AlGaSb2 (space group P-4m2)
functional: PBE
θ$_D$ from elastic constants: 264.2 K

AlHf$_5$N$_8$ (space group I-4m2), distant pair
functional: HSE06
remark: doubtful: the moment doesn't fit the electron count, so bands are partly filled on this k-mesh
calculated largest spacing between adjacent energy levels near the Fermi level: 2.077 eV
calculated energy of the lowest unoccupied state relative to the highest occupied state: 0.000 eV
total spin moment per cell: 0.500 μB
highest spin moment of any atom: 0.030 μB

BN (space group Fmm2), sheet, 2 layers
functional: HSE06@PBE
calculated bandgap: 5.4 eV
experiment: BN (hexagonal, P63/mmc): band gap = 5.9 eV (monolayer, 298 K, approximate value)

ordered Zr$_{0.5}$Ti$_{0.5}$N (space group R-3m), neutral vacancy on the N sublattice (V$_\text{N}$), 28-site supercell, all Δμ = 0 relative to the elemental phases
functional: PET-OMat-S (machine-learned potential)
ΔE$_f$: 2.9 eV

Cu$_3$AuMg$_2$ (space group R-3m), neutral vacancy on the Cu sublattice (V$_\text{Cu}$), biaxially strained by -0.75% in the (0001) plane ({111} in cubic notation), cell of 24 atoms
functional: PBE
DOS within ~0.4 eV of E$_F$: 0.366 states/eV per atom

L11 CuNi(11-20) surface, 6.2 Å thick film
functional: RPBE
remark: doubtful
spin polarization near E$_F$: -53.16 %
highest spin moment of any atom: 0.547 μB

LiNbO3-type lithium metatantalate
functional: CHGNet 0.3.0 (machine-learned potential)
volume per atom: 11 Å^3/atom
experiment: volume = 10.57 Å³/atom (293 K, diffraction)

MoSSe (space group Pm), 2D sheet, 2-layer stack
functional: PBE+D3(BJ)
cleavage energy E$_{cl}$: 0.6 J/m2

Lu4SeS3 (space group Pm-3m)
functional: PBE
volume per atom: 20 Å^3/atom

MoMnN$_2$ (space group P6$_3$/mmc)
functional: PBE
DOS within ~0.2 eV of E$_F$: 0.398 states/eV per atom
highest spin moment of any atom: 2.278 μB

ordered Mg$_{0.125}$Zn$_{0.875}$O (space group Amm2)
functional: HSEsol
calculated largest spacing between adjacent energy levels near the Fermi level: 2.567 eV
calculated energy of the lowest unoccupied state relative to the highest occupied state: 2.567 eV

AlIn$_2$As$_2$Sb(1 0 0) surface (space group Imm2), 8.7 Å thick film
functional: PBE
ionization potential: 4.9 eV

Cd2AsBr (space group P3m1), (11-20) surface, 8.9 Å film
functional: PBE+D3(BJ)
electron affinity (EA): 4.1 eV

In$_2$BAs$_3$(11-20) surface (space group P3m1), 4.1 Å thick film
functional: PBE
calculated bandgap: 1.5 eV

ZrHfCN (space group R3m), neutral vacancy on the Zr sublattice (V$_\text{Zr}$), 28 atoms per supercell
functional: revPBE
DOS within ~0.4 eV of E$_F$: 0.169 states/eV per atom

Al$_2$CuMg(0 0 1) surface (space group Cmcm), 10.6 Å thick film
functional: LDA
work function φ: 4.4 eV

VSSe (space group P3m1), 2D sheet, 1L
functional: LDA
remark: doubtful
DOS within ~0.2 eV of E$_F$: 0.887 states/eV per atom

rock-salt titanium(IV) carbide(1 1 0) surface, 15.3 Å thick film
functional: PET-OMat-S (machine-learned potential)
E$_{surf}$: 3.3 J/m2
experiment: TiC (Fm-3m): mean surface energy = 1.19 J/m² (polycrystal)

SiC7 (space group P-43m)
functional: GFN1-xTB (tight binding)
arithmetic mean of the Voigt and Reuss shear moduli: 282.6 GPa
VRH Young's modulus: 683.9 GPa
alloy formation energy referenced to the Fd-3m phases of carbon and silicon: 593.9 meV atom⁻¹
Hill-averaged Poisson ratio: 0.210
Vickers hardness predicted by an empirical model: 42.67 GPa
v$_L$ (polycrystal): 15.17 km s⁻¹

MoWS$_2$Se$_2$ (space group P-6m2), neutral antisite Mo on the S sublattice (Mo$_\text{S}$), 24 atoms per supercell
functional: rev-vdW-DF2
total spin moment per cell: 2 μB
highest spin moment of any atom: 1.601 μB

cubic barium metatitanate (space group Pm-3m)
functional: LDA
direction-averaged optical dielectric constant: 6.803
directionally averaged long-wavelength refractive index: 2.608
double refraction (n$_e$ − n$_o$): 0.000
experiment: refractive index = 2.4 (cubic perovskite, single crystal, paraelectric phase); BaTiO3 (P4mm): electronic permittivity = 5.8 (square of refractive index); BaTiO3 (phase not stated): size of the birefringence = 0.056 (single crystal, at 546 nm, flux-grown, ferroelectric phase)

Be$_2$CaAs$_2$(11-20) surface (space group P-3m1), 7.7 Å thick film
functional: PBEsol
ionization potential: 4.1 eV

tungsten(IV) oxide (space group P2$_1$/c)
functional: AM05
DOS within ~0.4 eV of E$_F$: 0.244 states/eV per atom

Bi$_2$ZnAlCu$_{12}$ (space group P-6m2)
functional: AM05
remark: doubtful: it includes the strain energy of another functional's geometry
mixing energy relative to Cu$_6$AlBi and Cu$_6$ZnBi in the P-6m2 structure: -0.424 meV atom⁻¹

mercury(II) selenide, (110) surface slab, ~9 Å thick
functional: HSE06
calculated bandgap: 1.3 eV

calcium monosilicide, (001) surface slab, ~10 Å thick, outermost Ca replaced by Y
functional: PBE
remark: doubtful
work function φ: 2.9 eV

BiSbSe$_2$Te (space group R3m)
functional: PET-OMAD-S+D3(BJ) (machine-learned potential)
remark: without LO-TO splitting
ω$_{max}$(Γ): 183 cm⁻¹
experiment: highest zone-centre phonon = 186.6 cm⁻¹ (5 K, polarised Raman scattering)

rock-salt RbH (space group Fm-3m), (110) surface, 4.2 Å film
functional: PBE+D4
electron affinity (EA): 0.9 eV

Ca2PbO4 (space group Pbam), (010) surface, 5.0 Å film
functional: HSE06@PBE
ionization potential: 6.2 eV

rock-salt RbCl (space group Fm-3m), (001) surface, 6.5 Å film
functional: HSE06@PBE
ionization potential: 7.0 eV

Nb$_2$GeS(0 1 0) surface (space group Imm2), 5.2 Å thick film
functional: PBE
work function φ: 4.2 eV

Fe$_2$AlSi(1 1 0) surface (space group Fm-3m), 7.9 Å thick film
functional: PBEsol
remark: doubtful
E$_{surf}$: 2.5 J/m2